Computed values

At the rev-vdW-DF2 level, MoTe$_{4}$W (No. 164) (+2% (0001) biaxial strain) (remark: doubtful) shows an effective mass of electrons of 0.78 mₑ.
According to PET-OMat-S (machine-learned potential), a 2D sheet of BN has an in-plane ⟨Y$_{2D}$⟩ of 270.9 N/m.
At the GGA-PBEsol level, C$_{2}$N$_{3}$Nb$_{3}$Zr$_{2}$ (No. 8) (uniaxial strain ∥ [100]: +4.5%) shows a theoretical VBM–CBM gap of 0.00 eV.
According to GGA-PBEsol, a 2D sheet of AsIPdPt (ε$_{biax}$ = +2% in plane) (remark: doubtful) has a WF of 4.93 eV.
According to MEAM (force field), FeNi (No. 8) (+1% (001) biaxial strain) has a volume of 11.6 Å3/atom. When unstrained FeNi (P4/mmm) is measured, the volume is 11.49 Å³/atom (diffraction).
According to LAK, GaInO3 (R32) (+1.5% uniaxial strain along [0001]) has a theoretical minimum direct band gap of 2.722 eV. As measured, unstrained GaInO3 (β-Ga2O3 type, C2/m) has a band gap of 3.3 eV (approximate).
At the GGA-PBEsol level, AuHf (No. 221) (at the lattice parameters of HfCu) shows a theoretical VBM–CBM gap of 0.00 eV.
According to PET-OMat-S (machine-learned potential), Al$_{5}$Cu$_{4}$Ir$_{3}$ (No. 35) has a volume of 14.0 Å3/atom.
According to GGA-PBEsol, GeIn$_{2}$Na$_{2}$S$_{6}$ (No. 9) (uniaxial strain ∥ [001]: -0.8%) has a maximum distance from Ge to its first-shell neighbors of 2.242 Å and an avg. transverse strain ε$_{T}$ of 0.203 %.
According to PBE+D3(BJ), Re$_{3}$S$_{5}$Se$_{3}$V (No. 156) has a mass density of 8.021 g/cc, an average nearest-neighbor distance of 2.408 Å, a lattice parameter a of 3.167 Å, a cell length c of 23.99 Å and a mean Re-site bond distance (CN = 6) of 2.444 Å.
According to MACE-MPA-0 (machine-learned potential), PtCrO2 (C2/m) (remark: doubtful) has a G$_{H}$ of 70.40 GPa, a Young's modulus (Voigt–Reuss–Hill average) of 189.7 GPa, a ν (Hill average) of 0.348, a polycrystalline longitudinal sound velocity of 5.556 km/s, a polycrystalline shear wave velocity of 2.685 km/s and a Debye temperature Θ$_{D}$ from the average sound velocity of 393.9 K.
At the GGA-PBEsol level, InVO3 (R3c) (-1.2% uniaxial strain along [0001]) shows an avg. transverse strain ε$_{T}$ of 0.344 %.
According to r²SCAN, KO$_{6}$Sn$_{2}$Y (No. 38) (Amm2 symmetry before relaxation) has a formation energy per atom of -2.33 eV per atom.
According to LDA, Cu (Fm-3m) (remark: doubtful) has a polycrystalline longitudinal sound velocity of 5.422 km/s, a polycrystalline shear wave velocity of 2.599 km/s and a Debye temperature Θ$_{D}$ from the average sound velocity of 392.9 K. When it is measured, the longitudinal speed of sound is 4759 m/s (293 K), the transverse speed of sound is 2325 m/s (fcc) and the Debye temperature is 343 K (low-temperature value).
According to MS2, Au3Ag2In2Sn3 (Pm) has an electronic density of states near the Fermi level (within about 0.2 eV) of 0.395 states/eV per atom.
At the SevenNet-l3i5 (machine-learned potential) level, MgO$_{8}$Sc$_{4}$Zn (No. 216) (uniaxial [001] strain of +2.4%, laterally clamped) shows an E(ε) − E(0) of 4.514 meV/atom and a uniaxial stress σ (positive in tension) of 4.875 GPa.
At the GGA-PBEsol level, AsGaIn$_{2}$P$_{2}$ (No. 156) shows a formation energy per atom of -0.24 eV per atom.
At the GGA-PBEsol level, Fe$_{2}$TiV (No. 123) (uniaxial strain ∥ [001]: +3.6%) shows a theoretical VBM–CBM gap of 0.00 eV.
At the WC level, alpha′-Ag$_{3}$In (No. 221) shows an electronic density of states near the Fermi level (within about 0.2 eV) of 0.307 states/eV per atom.
According to GGA-PBE, H$_{5}$LiNa$_{4}$ (No. 139) has a stiffness matrix element C13 of 13.35 GPa, a stiffness matrix element C33 of 46.74 GPa and a stiffness matrix element C44 of 24.50 GPa.
At the r²SCAN level, AlGa$_{2}$Sb$_{3}$ (No. 119) shows an effective mass of electrons of 0.05 mₑ.
At the GGA-PBEsol level, Al$_{3}$Ge$_{2}$ (No. 127) shows a formation energy per atom of 0.14 eV per atom.
According to r²SCAN, Ta2NbN3 (Imm2) (-1.2% biaxial strain in the (001) plane) has a lattice parameter a of 5.758 Å, a unit cell dimension b of 8.924 Å, a cell length c of 5.258 Å, a mass density of 12.21 g/cc, an average nearest-neighbor distance of 2.073 Å and a shortest bond length from Ta to its first coordination sphere of 2.030 Å.
At the GFN1-xTB (tight binding) level, C$_{7}$GeSi$_{6}$ (No. 119) shows an effective mass of electrons of 0.43 mₑ.
According to Stillinger-Weber (force field), CdHgZnSe3 (Cm) (remark: without LO-TO splitting) has a highest optical phonon frequency at Γ of 309 cm-1.
According to SevenNet-l3i5 (machine-learned potential), CSi (No. 187) has a formation energy per atom of 0.96 eV per atom. When CSi (phase not stated) is measured, the formation enthalpy is -15 kcal/mol (298 K).
According to r²SCAN, NbZr3O8 (I4/mmm) (at 1.5 GPa) has an electronic density of states near the Fermi level (within about 0.4 eV) of 0.337 states/eV per atom.
According to PBE+D3(BJ), PtSe$_{4}$Ti (No. 164) has a mass density of 7.476 g/cc, an average nearest-neighbor distance of 2.537 Å, a lattice parameter a of 3.638 Å, a cell length c of 10.83 Å and a mean Ti-site bond distance (CN = 6) of 2.576 Å.
At the GGA-PBEsol level, Br$_{4}$PdPt (No. 7) shows a formation energy per atom of -0.41 eV per atom.
At the LDA level, Al$_{4}$C$_{2}$Ge (No. 160) (P = 6 GPa) shows a theoretical VBM–CBM gap of 0.00 eV.
According to MACE-MPA-0 (machine-learned potential), Al$_{2}$GaIn$_{3}$Sb$_{6}$ (No. 115) (+2% (001) biaxial strain) has an E(ε) − E(0) of 4.283 meV/atom and a ⟨σ$_{∥}$⟩ (tension positive) of 1.027 GPa.
At the SevenNet-l3i5 (machine-learned potential) level, wurtzite GaSb (P63mc) (+1.2% uniaxial strain along [11-20]) shows an E(ε) − E(0) of 0.581 meV/atom and a uniaxial stress σ (positive in tension) of 0.527 GPa.